Calculated properties

Calculations on AgGeH2F8 in P-1 with r²SCAN+rVV10 yield a heat of formation of -1.95 eV/atom.
With r²SCAN, we obtain for the random-alloy phase of (Ti₀.₇₅Cr₀.₂₅)₂GeC in P6₃/mmc a heat of formation of -0.66 eV/atom.
With r²SCAN, we obtain for Fe3C-type Pd₃Si a heat of formation of -0.61 eV/atom. Experiment gives it a formation enthalpy of -252.3 kJ/mol, or -0.65373 eV/atom.
With r²SCAN+rVV10, we obtain for the random-alloy phase of Pb₀.₄₈₆Ba₀.₅₁₄Se in Fm-3m a heat of formation of -1.54 eV/atom.
With r²SCAN, we obtain for Zn2SiO4 in I-42d a heat of formation of -2.25 eV/atom. Measurements on Zn2SiO4 (R-3) find a formation enthalpy of -1636.7 kJ/mol (298 K).
With r²SCAN, we obtain for NiPt2O6 in P-31m a heat of formation of -0.60 eV/atom.
With r²SCAN, we obtain for Ca4Ni3C5 in C2/m a heat of formation of -0.26 eV/atom.
With r²SCAN, we obtain for the random-alloy phase of Ti₀.₂₃₃Ta₀.₇₆₇C in Fm-3m a heat of formation of -0.80 eV/atom.
With r²SCAN+U, we obtain for a random alloy of Ca0.4Sr0.6Ni4O8 in R-3m a heat of formation of -1.26 eV/atom.
With r²SCAN, we obtain for a random alloy of Y5Ge0.75Ga2.25 in P63/mcm a heat of formation of -0.68 eV/atom.
With r²SCAN, we obtain for Sr2CaTeO6 in P21/c a heat of formation of -2.62 eV/atom.
With r²SCAN+rVV10, we obtain for C₁₂H₉InO₆ in Pmc2₁ a heat of formation of -0.54 eV/atom.
Calculations on the random-alloy phase of Nb₀.₂₅Ta₀.₇₅Al₃ in I4/mmm with r²SCAN yield a heat of formation of -0.40 eV/atom.
With r²SCAN, we obtain for the random-alloy phase of Sr₄Ir₀.₅Pd₀.₅O₆ in R-3c a heat of formation of -2.47 eV/atom.
Calculations on the random-alloy phase of Cu₂MgSiSe₃.₅₈₃S₀.₄₁₇ in Pmn2₁ with r²SCAN yield a heat of formation of -0.66 eV/atom.
With r²SCAN, we obtain for B1 HoSe a heat of formation of -1.99 eV/atom.
With r²SCAN, we obtain for γ-WBi₂O₆ a heat of formation of -1.84 eV/atom. Experiment gives it a formation enthalpy of -1441 kJ/mol (oxide-melt solution calorimetry).
Calculations on PdSeO₃ in P2₁/m with r²SCAN+rVV10 yield a heat of formation of -0.70 eV/atom.
Calculations on a random alloy of Ni2.25Fe0.75P in I-4 with r²SCAN yield a heat of formation of -0.37 eV/atom.
With r²SCAN, we obtain for Rh₄Mg₃Pu in P4/mmm a heat of formation of -0.58 eV/atom.
Calculations on NiLaSi₂ in Cmcm with r²SCAN yield a heat of formation of -0.83 eV/atom.
Calculations on Cu2MoO4(SeO3) in P21/c with r²SCAN+rVV10 yield a heat of formation of -1.28 eV/atom.
Calculations on the random-alloy phase of CaV₀.₂₅Mn₀.₇₅O₃ in Pnma with r²SCAN+U yield a heat of formation of -2.65 eV/atom.
With r²SCAN, we obtain for orthorhombic Mo₃Al₂O₁₂ a heat of formation of -2.46 eV/atom.
Calculations on SrV4O8 in C2/m with r²SCAN+U yield a heat of formation of -2.61 eV/atom.
With r²SCAN, we obtain for Zr₂ON₂ in P1 a heat of formation of -2.40 eV/atom.
Calculations on β-Al2TiO5 in Cmcm with r²SCAN yield a heat of formation of -3.29 eV/atom. Experiment gives it a formation enthalpy of -2625.5 kJ/mol (298 K).
Calculations on a random alloy of Cd0.125Zn0.875GeAs2 in I-42d with r²SCAN+rVV10 yield a heat of formation of -0.20 eV/atom.
Calculations on the random-alloy phase of La₀.₅Bi₀.₅VO₄ in I4₁/amd with r²SCAN yield a heat of formation of -2.70 eV/atom.
With r²SCAN+rVV10, we obtain for a random alloy of In0.875Mo0.125P in F-43m a heat of formation of -0.23 eV/atom.
Calculations on a random alloy of Nb2Al0.5Ga0.5C in P63/mmc with r²SCAN yield a heat of formation of -0.60 eV/atom.
With r²SCAN, we obtain for the random-alloy phase of Pt₀.₅Pd₀.₅S in P4₂/m a heat of formation of -0.49 eV/atom.